compound	space group	case	expt.	theory	result
trimagnesium diantimonide (Mg$_{3}$Sb$_{2}$)	P$\bar{3}$m1, trigonal	under 3 GPa	Mg3Sb2 (P-3m1) at ambient pressure: longitudinal speed of sound 3.79 km/s, transverse speed of sound 1.984 km/s (polycrystal, resonant ultrasound spectroscopy), Debye temperature 241 K (single crystal, calorimetric, T^3 term of low-temperature heat capacity)	PET-OMAD-S (machine-learned potential)	elastic constant C44 25.94 GPa; Poisson's ratio (Hill average) 0.315; longitudinal speed of sound in a polycrystal 4.511 km/s; transverse speed of sound in a polycrystal 2.346 km/s; elastic Debye temperature 270.4 K
ordered In$_{0.75}$Al$_{0.25}$Sb	P$\bar{4}$m2, tetragonal	-	-	PET-OMAD-S (machine-learned potential)	elastic constant C44 28.55 GPa; Poisson's ratio (Hill average) 0.288; Vickers hardness (empirical estimate) 3.211 GPa; longitudinal speed of sound in a polycrystal 3.640 km/s; transverse speed of sound in a polycrystal 1.988 km/s; elastic Debye temperature 205.5 K
Ti2Li	P63/mmc	-	-	PET-OMat-S (machine-learned potential)	elastic constant C44 35.23 GPa; Poisson's ratio (Hill average) 0.307; longitudinal speed of sound in a polycrystal 5.783 km/s; transverse speed of sound in a polycrystal 3.052 km/s; elastic Debye temperature 401.0 K
Hg1 Se2 Te1 Zn2	P3m1, trigonal	-	-	PBEsol	elastic constant C44 18.41 GPa; Poisson's ratio (Hill average) 0.331; longitudinal speed of sound in a polycrystal 3.548 km/s; transverse speed of sound in a polycrystal 1.784 km/s; elastic Debye temperature 200.3 K
B2 YMg	-	-	C44 39 GPa	PBEsol	elastic constant C44 40.18 GPa; Drude plasma energy (mean over directions) 3.777 eV; resistivity times mean free path, ρλ (mean over directions) 11.22 10⁻¹⁶ Ω m²; Poisson's ratio (Hill average) 0.287
NaCl-type strontium monotelluride	-	-	-	PBEsol	elastic constant C44 14.87 GPa; Poisson's ratio (Hill average) 0.245; longitudinal speed of sound in a polycrystal 3.621 km/s; transverse speed of sound in a polycrystal 2.103 km/s; elastic Debye temperature 210.3 K
Al1 Cu1 Ru2	Fm$\bar{3}$m, cubic	-	-	PET-MAD-S 1.6 (machine-learned potential)	elastic constant C44 142.4 GPa; Poisson's ratio (Hill average) 0.323; longitudinal speed of sound in a polycrystal 5.857 km/s; transverse speed of sound in a polycrystal 2.994 km/s; elastic Debye temperature 424.8 K
Ga1 In2 P3	P3m1, trigonal	-	-	PET-OMAD-S (machine-learned potential)	elastic constant C44 29.55 GPa; Poisson's ratio (Hill average) 0.289; Vickers hardness (empirical estimate) 5.072 GPa; longitudinal speed of sound in a polycrystal 4.964 km/s; transverse speed of sound in a polycrystal 2.705 km/s; elastic Debye temperature 312.9 K
As1 F1 Sr1 Zn1	P4/nmm, tetragonal	-	-	PET-OMAD-S (machine-learned potential)	elastic constant C44 32.65 GPa; Poisson's ratio (Hill average) 0.268; longitudinal speed of sound in a polycrystal 4.226 km/s; transverse speed of sound in a polycrystal 2.381 km/s; elastic Debye temperature 297.4 K
ordered Sc$_{0.25}$Al$_{0.5}$Ga$_{0.25}$N	R$\bar{3}$m, rhombohedral	-	-	PET-OMat-S (machine-learned potential)	elastic constant C44 128.5 GPa; Poisson's ratio (Hill average) 0.226; longitudinal speed of sound in a polycrystal 9.220 km/s; transverse speed of sound in a polycrystal 5.488 km/s; elastic Debye temperature 852.8 K
zinc-blende gallium monophosphide	F$\bar{4}$3m, cubic	-	C44 70.33 GPa (single crystal, 300 K), Poisson's ratio 0.31 (single crystal), hardness 940 kgf/mm² (zincblende), longitudinal speed of sound 6.32 km/s (298 K), transverse speed of sound 3.75 km/s, Debye temperature 446 K (300 K)	PBEsol	elastic constant C44 67.35 GPa; Poisson's ratio (Hill average) 0.242; Vickers hardness (empirical estimate) 8.007 GPa; longitudinal speed of sound in a polycrystal 6.120 km/s; transverse speed of sound in a polycrystal 3.571 km/s; elastic Debye temperature 433.6 K
hexagonal indium mononitride	-	-	Vickers hardness 11.2 GPa, Debye temperature 660 K (wurtzite, calorimetric, calorimetry); InN (P63mc): C44 55 GPa (film, grazing-incidence inelastic x-ray scattering)	PBEsol	elastic constant C44 48.16 GPa; Poisson's ratio (Hill average) 0.324; Vickers hardness (empirical estimate) 8.184 GPa; longitudinal speed of sound in a polycrystal 5.477 km/s; transverse speed of sound in a polycrystal 2.793 km/s; elastic Debye temperature 374.5 K